[vdW-DF-cx] WVSi4(010) surface (Cmmm), t_film = 15.6 Å: computed E_gap = 0.00 eV
[PBE] ordered In0.5Ga0.5P0.5As0.5(11-20) surface (R3m), t_film = 8.1 Å: ionization energy = 5.11 eV
[r2SCAN+rVV10] 1T-CrTe2 (P-3m1): net magnetic moment μ = 0.86 Bohr magnetons per atom; vs observed: saturation moment per atom 0.5667 μB
[PBE+D3] AlB2N2P(100) surface (Imm2), t_film = 8.0 Å (remark: doubtful: it includes the strain energy of another functional's geometry): specific surface energy = 0.79 J/m²
[PBE] ordered Ge0.25Sn0.75O2 (Immm), phosphorus dopant on an oxygen site (P_O) (site 3 of 3), substitution level 1/16: substitution energy E_sub = 5.60 eV
[PBE] SnAu, thin film exposing the (10-10) face, ca. 12 Å thick: workfunction = 4.24 eV
[PBEsol] Ti3InN4 (Pm-3m), neutral N vacancy (next to 6 Ti), 32-atom cell: mean radial shift ⟨Δr⟩ of the defect's first neighbours (negative if inward) = 0.187 Å, maximum change in position of a host atom = 0.187 Å
[r2SCAN+D4] ordered Mg0.5Zn0.5O (R-3m), neutral zinc-site vacancy (V_Zn), -1.5% equibiaxial strain in (0001) ∥ cubic {111}, supercell size: 28 atoms: total spin magnetic moment of the cell = 1.962 μB, maximum site-projected spin moment = 0.147 μB